{"formula": "Ge2Ga2Te5", "sg": "P-3m1", "case": "biaxially strained by +1% in the (0001) plane", "xc": "rev-vdW-DF2", "a [Å]": 4.163, "lattice constant c [Å]": 16.40, "D_calc [g/cc]": 6.224, "mean nearest-neighbor separation [Å]": 2.852, "distance from gallium to the closest atom in its first coordination shell [Å]": 2.760, "distance from Ga to its farthest first-shell neighbor [Å]": 3.100}
{"formula": "titanium dioxide(B)", "sg": "C2/m", "case": "uniaxially strained by -2% along [010]", "experimental value": "TiO2 (C2/m): a = 12.179, b = 3.741, c = 6.525 Å (powder, diffraction, on the paper's own axes); unstrained TiO2 (TiO2(B), monoclinic, C2/m): density = 3.73 g/cm³", "xc": "PBE", "a [Å]": 12.40, "unit-cell parameter b [Å]": 3.685, "lattice constant c [Å]": 6.662, "D_calc [g/cc]": 3.649, "mean nearest-neighbor separation [Å]": 1.855, "distance from titanium to the closest atom in its first coordination shell [Å]": 1.777}
{"formula": "Sr2RuFeO6", "sg": "I4/mmm", "xc": "PBE+U", "a [Å]": 5.620, "lattice constant c [Å]": 7.872}
{"formula": "CoNiSi4", "sg": "C2/m", "case": "biaxially strained by -1.5% in the (001) plane", "xc": "PBEsol", "a [Å]": 12.31, "unit-cell parameter b [Å]": 3.712, "lattice constant c [Å]": 6.622, "D_calc [g/cc]": 5.111, "mean nearest-neighbor separation [Å]": 2.281, "distance from silicon to the closest atom in its first coordination shell [Å]": 2.276}
{"formula": "ZrMoSe4", "case": "two-dimensional crystal", "xc": "PBEsol", "a [Å]": 3.428, "unit-cell parameter b [Å]": 6.007, "mean nearest-neighbor separation [Å]": 2.568, "z_max − z_min of the atomic positions [Å]": 3.475, "distance from zirconium to the closest atom in its first coordination shell [Å]": 2.635, "distance from Zr to its farthest first-shell neighbor [Å]": 2.719}
{"formula": "Mn2FeCo", "sg": "Pmmm", "xc": "LDA", "a [Å]": 2.696, "unit-cell parameter b [Å]": 3.901, "lattice constant c [Å]": 3.953, "D_calc [g/cc]": 8.975, "mean nearest-neighbor separation [Å]": 2.371, "distance from iron to the closest atom in its first coordination shell [Å]": 2.371}
{"formula": "Nb2Mo2Se5S", "sg": "Pm", "case": "biaxially strained by +1.6% in the (001) plane", "xc": "PBE", "a [Å]": 6.689, "unit-cell parameter b [Å]": 3.424, "lattice constant c [Å]": 9.125, "D_calc [g/cc]": 6.665, "mean nearest-neighbor separation [Å]": 2.536, "distance from selenium to the closest atom in its first coordination shell [Å]": 2.457}
{"formula": "InGaNAs", "sg": "P3m1", "case": "uniaxially strained by +1.2% along [11-20]", "xc": "PBEsol", "a [Å]": 3.743, "lattice constant c [Å]": 12.42, "D_calc [g/cc]": 5.979, "mean nearest-neighbor separation [Å]": 2.193, "distance from arsenic to the closest atom in its first coordination shell [Å]": 2.363, "distance from As to its farthest first-shell neighbor [Å]": 2.671}
{"formula": "MnP-type palladium monosilicide", "sg": "Pnma", "case": "biaxially strained by +1.5% in the (010) plane", "experimental value": "PdSi (Pnma): a = 5.65, b = 3.4, c = 6.15 Å (powder, X-ray diffraction, on the paper's own axes); unstrained PdSi (MnP type, Pnma): density = 7.693 g/cm³ (X-ray density)", "xc": "PBEsol", "a [Å]": 5.627, "unit-cell parameter b [Å]": 3.358, "lattice constant c [Å]": 6.179, "D_calc [g/cc]": 7.653, "mean nearest-neighbor separation [Å]": 2.444, "distance from palladium to the closest atom in its first coordination shell [Å]": 2.444}
{"formula": "SnGeTe2", "sg": "Pmn21", "case": "+1.6% biaxial strain in the (010) plane", "xc": "rVV10", "a [Å]": 4.467, "unit-cell parameter b [Å]": 12.16, "lattice constant c [Å]": 4.829, "D_calc [g/cc]": 5.655, "mean nearest-neighbor separation [Å]": 2.910, "distance from tellurium to the closest atom in its first coordination shell [Å]": 2.806}
{"formula": "Ta2SiC", "sg": "P4/mmm", "xc": "PBE", "a [Å]": 3.417, "lattice constant c [Å]": 4.848, "D_calc [g/cc]": 11.79, "mean nearest-neighbor separation [Å]": 2.416}
{"formula": "CaSn3Se2S2", "sg": "P4/mmm", "xc": "PBEsol", "a [Å]": 5.833, "lattice constant c [Å]": 5.838, "D_calc [g/cc]": 5.168, "mean nearest-neighbor separation [Å]": 2.917}